DFT results

Task: estimate the HSE06 result for a (100)-oriented perovskite LuGaO3 surface in No. 62 (8.3 Å film).
Answer: theoretical energy gap 4.02 eV

Q: What does r2SCAN give for a (110)-oriented cubic SrMgLaIn surface in No. 216 (5.6 Å film)?
A: The theoretical energy gap is 0.00 eV.

Q: What does HSE06 give for a thin film exposing the (001) face of InI2 (about 11 Å thick, with Cl for the outermost I)?
A: The theoretical energy gap is 2.76 eV.

Task: estimate the HSE06 result for a (11-20)-oriented hexagonal V4ZnAlC2 surface in No. 187 (7.2 Å film).
Answer: theoretical energy gap 0.00 eV

Task: estimate the HSE06 result for the (110) surface of RhPt5 in P4/mmm (5.8 Å film).
Answer: theoretical energy gap 0.00 eV

Task: estimate the HSE12s result for a (110)-oriented cubic Rb2LaOsO6 surface in No. 225 (12.1 Å film).
Answer: theoretical energy gap 0.00 eV

Task: estimate the HSE06 result for a (11-20)-oriented hexagonal CaCuAs surface in No. 187 (4.1 Å film).
Answer: theoretical energy gap 0.75 eV

Q: What does HSE06 give for a (100)-oriented orthorhombic BeZnS2 surface in No. 33 (9.3 Å film)?
A: The theoretical energy gap is 4.32 eV.

Task: estimate the PBEsol result for a (10-10)-oriented hexagonal Sc3RhNi2Sn3 surface in No. 189 (18.8 Å film).
Answer: theoretical energy gap 0.00 eV

Task: estimate the HSE03 result for monoclinic AlNbO4 in No. 13.
Answer: theoretical energy gap 4.61 eV

Q: What does PBEsol give for a (010)-oriented orthorhombic Pt2GeBi surface in No. 57 (10.9 Å film)?
A: The theoretical energy gap is 0.00 eV.

Q: What does HSE06 give for the (11-20) surface of Cd4HgS4Se in R3m (4.2 Å film)?
A: The theoretical energy gap is 2.74 eV.

Q: What does r2SCAN+SOC give for CdZn2STe2 in Imm2?
A: The theoretical energy gap is 1.00 eV.

Task: estimate the HSE06+D3 result for Sb2SeTe2 in P-1.
Answer: theoretical energy gap 0.42 eV
Experimentally, Sb2SeTe2 (alloy, R-3m) has a band gap of 0.42 eV (98 K, FTIR).

Q: What does r2SCAN+SOC give for tetragonal Ag4Cu in No. 87?
A: The theoretical energy gap is 0.00 eV.

Task: estimate the PBEsol result for a (010)-oriented orthorhombic Sc5HfZn6 surface in No. 65 (14.0 Å film).
Answer: theoretical energy gap 0.00 eV

Q: What does HSEsol give for a (110)-oriented tetragonal MoPt5Cu4 surface in No. 123 (7.8 Å film)?
A: The theoretical energy gap is 0.00 eV.

Task: estimate the HSE06 result for a (001)-oriented tetragonal V2MoAu surface in No. 129 (12.3 Å film).
Answer: theoretical energy gap 0.00 eV

Q: What does vdW-DF3-opt1 give for a (11-20)-oriented rhombohedral MgY2GeO6 surface in No. 148 (10.8 Å film)?
A: The theoretical energy gap is 3.40 eV.

Q: What does HSE06 give for the (110) surface of HfGe2 in Cmcm (11.0 Å film)?
A: The theoretical energy gap is 0.00 eV.
As measured, bulk HfGe2 (Cmcm) has a band gap of 0 eV (a metal, no gap).

Q: What does LDA give for a (110)-oriented orthorhombic CaBiO2I surface in No. 63 (15.7 Å film)?
A: The theoretical energy gap is 2.94 eV.

Q: What does optB88-vdW give for PdCo2Ge2 in P4/mbm?
A: The theoretical energy gap is 0.00 eV.

Q: What does HSE06 give for trigonal Rb3Te2Se in No. 143?
A: The theoretical energy gap is 1.37 eV.

Q: What does HSE06 give for monoclinic CdHgMg2SSe3 in No. 8?
A: The theoretical energy gap is 1.57 eV.

Task: estimate the HSE06 result for a (010)-oriented monoclinic La3Pt4Ge2 surface in No. 12 (6.5 Å film).
Answer: theoretical energy gap 0.00 eV

Task: estimate the HSE06 result for the (10-10) surface of Hf6AuAs2 in P-62m (12.8 Å film).
Answer: theoretical energy gap 0.00 eV

Q: What does HISS give for an isolated sheet of tetragonal TiTe in No. 129 (2 layers)?
A: The theoretical energy gap is 0.00 eV.

Q: What does HSE06 give for monoclinic In2Hf2O7 in No. 12?
A: The theoretical energy gap is 4.28 eV.

Task: estimate the HSE06 result for the (010) surface of Au6Ag5Sn in C2/m (13.1 Å film).
Answer: theoretical energy gap 0.00 eV

Q: What does r2SCAN+SOC give for the (101) surface of Ti5AlPb2 in I4/mcm (4.6 Å film)?
A: The theoretical energy gap is 0.00 eV.

Task: estimate the HISS result for a (110)-oriented tetragonal ZrMoO4 surface in No. 141 (3.5 Å film).
Answer: theoretical energy gap 2.95 eV

Q: What does PBEsol give for a (100) film of Pd2ZnIn2 (about 10 Å thick (on the ordered crystal's own axes), with Mg for the outermost In)?
A: The theoretical energy gap is 0.00 eV.